Simulation summary

B3 magnesium telluride, +1.6% uniaxial strain along [001] by DFT (r2SCAN) → mean atomic volume 33.8 A^3/atom [measured: unstrained MgTe (P63mc): volume 33.00 Å³/atom (diffraction)]
cubic NbAuF6 (Fm-3m) by DFT (LDA) → mean atomic volume 19.9 A^3/atom
Cs2AuCl (Fm-3m) by HSEsol → mean atomic volume 36.1 A^3/atom
orthorhombic ZnTiO3 (zinc metatitanate) (Pnma) by MACE-MPA-0 (machine-learned potential) → mean atomic volume 10.3 A^3/atom
PdSn (Cmcm) by DFT (LDA) → mean atomic volume 18.4 A^3/atom [measured: PdSn (Pnma): volume 18.74 Å³/atom (diffraction)]
rutile tin dioxide, -2% uniaxial strain along [001] by rigid-ion Morse (force field) → mean atomic volume 11.9 A^3/atom [measured: unstrained SnO2 (P42/mnm): volume 11.92 Å³/atom (diffraction)]
tetragonal SnMgP2 (I-42d) by SevenNet-l3i5 (machine-learned potential) → mean atomic volume 25.5 A^3/atom
D019 YMg3 (P63/mmc) by rVV10 → mean atomic volume 24.7 A^3/atom
orthorhombic Ga2InP3 (Cmc21) by DFT-PBEsol → mean atomic volume 21.7 A^3/atom
ferroelectric LiNbO3 (R3c), +1.2% uniaxial strain along [0001] by PET-OMat-S (machine-learned potential) → mean atomic volume 11.1 A^3/atom [measured: unstrained LiNbO3 (R3c): volume 10.55 Å³/atom (diffraction)]
trigonal Eu2O2S (P-3m1) by SevenNet-l3i5 (machine-learned potential) → mean atomic volume 18.2 A^3/atom
BaBiBO4 (C2/m) by SevenNet-l3i5 (machine-learned potential) → mean atomic volume 16.3 A^3/atom
tetragonal AlSb (aluminum antimonide) (P42/mnm), -1% uniaxial strain along [110] by DFT (r2SCAN) → mean atomic volume 30.9 A^3/atom [measured: unstrained AlSb (F-43m): volume 28.86 Å³/atom (diffraction)]
orthorhombic ordered Si0.5Ge0.125Sn0.375 (Pmm2), at 2 GPa by DFT-PBEsol → mean atomic volume 24.5 A^3/atom
monoclinic AuAgLa2O6 (Pm) by DFT (r2SCAN) → mean atomic volume 15.1 A^3/atom
tetragonal Al2Co3W (P4/mmm), +0.75% biaxial strain in the (001) plane by DFT (r2SCAN) → mean atomic volume 11.8 A^3/atom
tetragonal ordered Rb0.5K0.5HCl2 (I422) by rSCAN → mean atomic volume 24.4 A^3/atom
orthorhombic SiC (silicon carbide) (Imm2), at 5 GPa by hybrid DFT (HSE06) → mean atomic volume 10.5 A^3/atom [measured: SiC (R3m) at ambient pressure: volume 10.33 Å³/atom (diffraction)]
cubic AuMg3N (Pm-3m) by hybrid DFT (HSE06) → mean atomic volume 15.3 A^3/atom
tetragonal Ru2MoTi3 (P4/mmm) by TM → mean atomic volume 14.8 A^3/atom
monoclinic SnZnCu2Se3S (Cm) by DFT-PBEsol → mean atomic volume 21.8 A^3/atom
tetragonal Bi4Pd4Zr3 (I-42m) by DFT (LDA) → mean atomic volume 23.5 A^3/atom
monoclinic ordered In0.6Ga0.2Al0.2P (Cm) by DFT (r2SCAN) → mean atomic volume 23.5 A^3/atom
orthorhombic Rb2P5N (Fmmm) by DFT (r2SCAN) → mean atomic volume 32.1 A^3/atom
rhombohedral Sn4NiCu (R-3m) by DFT-PBEsol → mean atomic volume 20.7 A^3/atom
monoclinic WZn2O4 (C2/c) by DFT (LDA) → mean atomic volume 12.9 A^3/atom
tetragonal AlCaSr2 (P4mm) by DFT (r2SCAN) → mean atomic volume 40.0 A^3/atom
triclinic ordered HgAs0.25P1.75 (P1) by DFT-PBEsol → mean atomic volume 23.0 A^3/atom
Ni2InSn (P63/mmc) by DFT (LDA) → mean atomic volume 15.3 A^3/atom
tetragonal AlGa2TlAs4 (I-42m) by DFT (r2SCAN) → mean atomic volume 24.5 A^3/atom
rocksalt gallium telluride, -2% uniaxial strain along [111] by DFT-PBEsol → mean atomic volume 24.3 A^3/atom [measured: unstrained GaTe (C2/m): volume 29.94 Å³/atom (diffraction)]
hexagonal SnCoMg2 (P63/mmc) by r2SCAN+rVV10 → mean atomic volume 17.9 A^3/atom